Computed values

1. GeZr2NbO8 [P-4m2], on the lattice of HfZr2NbO8: LAK computed E$_g$ 0.00 eV
2. tetragonal PbCaTi$_2$O$_6$ [P4/mmm, tetragonal]: SCAN computed E$_g$ 1.97 eV
3. zinc blende InP, -1.5% strain applied along the [110] axis: PBE0 computed E$_g$ 1.96 eV [measured: unstrained InP (zinc blende, F-43m): band gap = 1.34 eV (300 K)]
4. monoclinic GeSi$_2$N$_4$ [Cc, monoclinic]: PBE0@PBE computed E$_g$ 5.69 eV
5. monoclinic IrCoGeSi [P2$_1$, monoclinic], +2% axial strain along [001] at fixed cross-section: DFT (PBEsol) computed E$_g$ 0.00 eV
6. hexagonal KScSiO$_4$ [P6$_3$, hexagonal], at the lattice parameters of KAlSiO$_4$: WC computed E$_g$ 4.65 eV
7. α-CsCl [Pm$\bar{3}$m, cubic], +0.75% biaxial strain parallel to (111): DFT (r2SCAN) computed E$_g$ 5.91 eV [measured: unstrained CsCl (Pm-3m): band gap = 8.1 eV]
8. trigonal WMoSe$_2$Te$_2$ [P3m1, trigonal]: DFT (LDA) computed E$_g$ 0.59 eV
9. delafossite CuTaN2 [R-3m], -1.2% biaxial strain in the (0001) plane: DFT (PBE) computed E$_g$ 0.54 eV [measured: unstrained CuTaN2 (delafossite, R-3m): band gap = 1.5 eV (powder, diffuse reflectance)]
10. cubic Mg$_2$Ge: GW (G0W0 from PBE) computed E$_g$ 0.58 eV [measured: band gap = 0.54 eV (antifluorite, 298 K, indirect)]
11. chalcopyrite CuAlS$_2$, -2% strain applied along the [001] axis: DFT (LDA) computed E$_g$ 1.79 eV [measured: unstrained CuAlS2 (I-42d): band gap = 3.5 eV (optical absorption and thermoreflectance)]
12. δ-WN, +3% biaxial (0001) strain at constant perpendicular cell length: DFT (r2SCAN) computed E$_g$ 0.00 eV
13. hexagonal Mn$_6$PtAl$_2$ [P$\bar{6}$2m, hexagonal]: DFT (PBEsol) (remark: doubtful) computed E$_g$ 0.00 eV
14. rhombohedral Sn$_2$Sb$_2$Te$_5$ [R3m, rhombohedral], -1% biaxial strain parallel to (0001): DFT (LDA) computed E$_g$ 0.00 eV
15. cubic PbFCl [F$\bar{4}$3m, cubic], at the lattice parameters of BaFCl: HSE06@PBE computed E$_g$ 5.02 eV [measured: unstrained PbFCl (P4/nmm): optical gap = 4.59 eV (single crystal, transmission edge)]
16. cubic perovskite BaTiO$_3$, -0.75% biaxial strain parallel to (001): GW (G0W0 from LDA) computed E$_g$ 3.13 eV [measured: unstrained BaTiO3 (Pm-3m): band gap = 3.41 eV (thermal gap from high-temperature equilibrium conductivity (above 600 C), conductivity minimum vs PO2)]